Computed values

When a Te_Sb center in Al2As5Ga4Sb (Pm, no. 6) (sublattice concentration 1/4) is calculated with PBEsol, the lattice parameter a is 7.077 Å, the lattice constant b is 4.076 Å, the cell length c is 9.940 Å, the avg. dopant–NN distance (4 neighbors) is 2.693 Å and the relative change in volume per atom is 0.824 %.
When CTa (I4/mmm, no. 139) is calculated with PBEsol, the mean atomic volume is 11.0 Å3/atom. When CTa (Fm-3m) is measured, the volume is 11.04 Å³/atom (diffraction).